DFT (PBEsol) run on tetragonal AuSb3 [No. 123], constrained to the AuBi3 lattice (remark: doubtful) finished: density of states within about 0.2 eV of the Fermi energy = 0.524 states/eV per atom, mean Fermi speed = 9.627 10⁵ m/s
DFT (PBE) run on tetragonal TaVSe5 [No. 107], at 4 GPa finished: density of states within about 0.2 eV of the Fermi energy = 0.606 states/eV per atom
LDA (VWN) run on monoclinic CoAuSb4 [No. 12] finished: density of states within about 0.2 eV of the Fermi energy = 0.575 states/eV per atom
r2SCAN meta-GGA run on rhombohedral HfZr2Nb2N5 [No. 160], uniaxial strain ∥ [0001]: -0.5% finished: density of states within about 0.2 eV of the Fermi energy = 0.341 states/eV per atom, energy relative to the unstrained structure = 0.283 meV per atom, uniaxial normal stress (compression negative) = -1.434 GPa
TPSS run on orthorhombic VWN2 [No. 25], under biaxial strain of +2.4% in the (001) plane, other dimensions fixed finished: density of states within about 0.2 eV of the Fermi energy = 0.503 states/eV per atom
DFT (PBE) run on Ti3Nb [Imm2], -1% biaxial strain in the (100) plane finished: density of states within about 0.2 eV of the Fermi energy = 1.266 states/eV per atom, mean Fermi speed = 2.698 10⁵ m/s, energy relative to the unstrained structure = 3.226 meV per atom, mean biaxial stress (tension positive) = -2.549 GPa
PW91 run on tetragonal Y2CuO4 [No. 139] (remark: doubtful) finished: density of states within about 0.2 eV of the Fermi energy = 0.097 states/eV per atom
DFT (PBEsol) run on orthorhombic TaMo [No. 65], shear strain of +2.4% between the [100] and [010] directions finished: density of states within about 0.2 eV of the Fermi energy = 0.718 states/eV per atom, mean Fermi speed = 6.527 10⁵ m/s
TPSS run on half-Heusler IrMnSb [F-43m], +2.4% uniaxial strain along [001], other dimensions held finished: density of states within about 0.2 eV of the Fermi energy = 0.535 states/eV per atom, mean Fermi speed = 4.149 10⁵ m/s, degree of spin polarisation around E_F = 33.51 %, largest local spin magnetic moment μ_spin = 3.341 μ_B
DFT (PBEsol) run on monoclinic Bi2Sb [No. 12] (remark: doubtful) finished: density of states within about 0.2 eV of the Fermi energy = 0.105 states/eV per atom
optB86b-vdW run on rock-salt AgF [Fm-3m] (remark: doubtful) finished: density of states within about 0.2 eV of the Fermi energy = 0.179 states/eV per atom
DFT (PBEsol) run on tetragonal Co3Ni3Sb2 [No. 99] finished: density of states within about 0.2 eV of the Fermi energy = 0.748 states/eV per atom, degree of spin polarisation around E_F = -23.67 %, largest local spin magnetic moment μ_spin = 0.546 μ_B
MS2 run on half-Heusler MgAuSn [No. 216] finished: density of states within about 0.2 eV of the Fermi energy = 0.335 states/eV per atom, mean Fermi speed = 10.30 10⁵ m/s
optB88-vdW run on trigonal TaSn2Se6 [No. 164], biaxially strained by +2% in the (0001) plane finished: density of states within about 0.2 eV of the Fermi energy = 0.335 states/eV per atom, energy relative to the unstrained structure = 8.024 meV per atom, mean biaxial stress (tension positive) = 2.263 GPa
DFT (PBEsol) run on Ti2MoPtSi4 [Pm], at 4 GPa finished: density of states within about 0.2 eV of the Fermi energy = 0.464 states/eV per atom
DFT (PBE) run on MoW3 [Fm-3m] finished: density of states within about 0.2 eV of the Fermi energy = 0.520 states/eV per atom, mean Fermi speed = 5.112 10⁵ m/s
r2SCAN meta-GGA run on monoclinic Ru3Ga4 [No. 12], under biaxial strain of +1% in the (100) plane, other dimensions fixed finished: density of states within about 0.2 eV of the Fermi energy = 0.718 states/eV per atom
r2SCAN meta-GGA run on TiPt2NiSi4 [Pm], +0.8% biaxial strain in the (010) plane finished: density of states within about 0.2 eV of the Fermi energy = 0.538 states/eV per atom
DFT (PBEsol) run on rocksalt nickel monoxide, constrained to the MnO lattice finished: density of states within about 0.2 eV of the Fermi energy = 0.626 states/eV per atom, mean Fermi speed = 2.541 10⁵ m/s, degree of spin polarisation around E_F = 1.04 %, largest local spin magnetic moment μ_spin = 1.459 μ_B [observed: unstrained NiO (Fm-3m): ordered moment 1.698 μB (for Ni, 300 K, neutron powder diffraction)]
DFT (PBEsol) run on hcp cobalt metal [No. 194], at 5 GPa finished: density of states within about 0.2 eV of the Fermi energy = 0.832 states/eV per atom, degree of spin polarisation around E_F = -59.78 %, largest local spin magnetic moment μ_spin = 1.626 μ_B [observed: Co (P63/mmc) at ambient pressure: ordered moment 1.71 μB (powder, for Co)]
r2SCAN meta-GGA run on monoclinic ordered W0.5Mo0.5 [No. 10], biaxially strained by +3% in the (001) plane finished: density of states within about 0.2 eV of the Fermi energy = 0.493 states/eV per atom
PBE+D2 run on CuInSe2 [R3m] finished: density of states within about 0.2 eV of the Fermi energy = 0.154 states/eV per atom, mean Fermi speed = 2.866 10⁵ m/s
DFT (PBE) run on tetragonal Sr2SbVO6 [No. 123] finished: density of states within about 0.2 eV of the Fermi energy = 0.240 states/eV per atom, degree of spin polarisation around E_F = 79.46 %, largest local spin magnetic moment μ_spin = 1.634 μ_B
WC run on tetragonal VNb2GeSi5 [No. 107], at 9 GPa finished: density of states within about 0.2 eV of the Fermi energy = 0.335 states/eV per atom